Simulation summary

PBEsol predicts that Hf₅TaVC₃ (P3m1, no. 156) has an average volume per atom of 15.5 Å³ per atom.

PBEsol gives LaNiRhSn₂ (P4/nmm, no. 129) (-3% (001) biaxial strain) an average volume per atom of 19.8 Å³ per atom.

PET-OMat-S (machine-learned potential) gives NbCo₆Ti₅ (Cmmm, no. 65) an average volume per atom of 13.5 Å³ per atom.

r²SCAN gives LaYAl2O6 (Imm2) (at 9 GPa) an average volume per atom of 10.1 Å³ per atom.

MACE-MPA-0 (machine-learned potential) gives CoRhAu (P4/nmm) an average volume per atom of 14.7 Å³ per atom.

PBEsol gives ZnSe (R3m) an average volume per atom of 22.4 Å³ per atom. When ZnSe (F-43m) is measured, the volume is 22.55 Å³/atom (diffraction).

r²SCAN gives PbHfSe₃ (Pm-3m, no. 221) an average volume per atom of 27.6 Å³ per atom.

PET-MAD-S 1.6 (machine-learned potential) predicts that IrAuS₄ (P2/m, no. 10) has an average volume per atom of 18.9 Å³ per atom.

HSE06 predicts that MgPb₃S₄ (C2/m, no. 12) (-1% (001) biaxial strain) has an average volume per atom of 24.1 Å³ per atom.

r²SCAN predicts that Hf₄InC₂Sb (P-6m2, no. 187) has an average volume per atom of 17.4 Å³ per atom.

PET-MAD-S 1.6 (machine-learned potential) predicts that ordered YTe₀.₅S₀.₅ (P6₃/mmc, no. 194) has an average volume per atom of 25.0 Å³ per atom.

SCAN+rVV10 predicts that NaNbO3 (P4mm) has an average volume per atom of 12.3 Å³ per atom. In the lab, NaNbO3 (Pbcm) shows a volume of 11.88 Å³/atom (diffraction).